DFT results

At the mBEEF level, C12H16CdN2O8 (#12) (under 1.5 GPa pressure) shows a calculated E_g of 3.63 eV.
At the CAM-B3LYP level, calcium astatide (#164) (+1% (0001) biaxial strain) shows a calculated E_g of 6.48 eV.
At the TM level, C26H26I2N2S3 (#2) shows a calculated E_g of 1.02 eV.
According to HSE06, Ba3MgRh2O8 (P-3m1) has a calculated E_g of 0.00 eV.
At the r2SCAN level, TiHf2NbO8 (#8) (uniaxial strain ε = -1.2% along [001]) shows a calculated E_g of 0.00 eV.
According to GW (G0W0 from r2SCAN), ferrous pyrophosphate (#12) (uniaxial strain ∥ [010]: +1%, transverse dimensions constant) (remark: doubtful: this method may have relaxed the cell to another structure than the given one) has a calculated E_g of 2.65 eV.
At the vdW-DF-C09 level, Zn2AuGaSe4 (#38) shows a calculated E_g of 0.00 eV.
At the HLE17 level, copper germanium sulfide (#44) (+4.5% (100) biaxial strain) (remark: doubtful: the gap is so narrow that the bands may be crossed or inverted) shows a calculated E_g of 0.14 eV. In experiments on unstrained Cu2GeS3 (Cc), the band gap is 1.65 eV (powder, 295 K, quantum-efficiency edge).
According to DD-RSH-CAM, RbNiO6I (#149) has a calculated E_g of 4.70 eV.
According to HSEsol, Cr2MoSe4Te2 (#156) (under 4.5 GPa pressure) (remark: not the ground state; doubtful) has a calculated E_g of 0.00 eV.
According to HSE06, Sc2In2As3F3 (#5) has a calculated E_g of 0.87 eV.
At the HSE06 level, Ba4Co (Pm-3m) shows a calculated E_g of 0.00 eV.
At the rMS-RPBEl level, Ir7Sn (#225) shows a calculated E_g of 0.00 eV.
At the PBEsol level, Fe4CoNi2 (#42) (+1% (001) biaxial strain) shows a calculated E_g of 0.00 eV.
At the HSEsol level, AuTlI4 (#12) (under 0.5 GPa pressure) shows a calculated E_g of 0.90 eV.
According to LDA, ordered Ga0.25Al0.75As0.25Sb0.75 (#156) (+1% (10-10) biaxial strain) has a calculated E_g of 0.00 eV.